Simulation summary

L12 Fe3Pt (Pm-3m) was studied in MACE-MPA-0 (machine-learned potential), where its bulk modulus equals 168 GPa.
bcc elemental tantalum was studied in LAK, where its bulk modulus equals 197 GPa. Experimentally, Ta (Im-3m) has a bulk modulus of 194 GPa (bcc, isothermal, Birch-Murnaghan fit, static compression).
α-HScO2 was studied in SevenNet-0 (machine-learned potential), where its bulk modulus equals 95 GPa. In experiments on it, the bulk modulus is 101 GPa (powder, in situ X-ray diffraction to 4.12 GPa).
zirconium(III) nitride (ZrN) (Fm-3m, cubic) (P = 9 GPa) was studied in PBE, where its bulk modulus equals 289 GPa. As measured, ZrN (cubic rocksalt, Fm-3m) at ambient pressure has a bulk modulus of 249 GPa.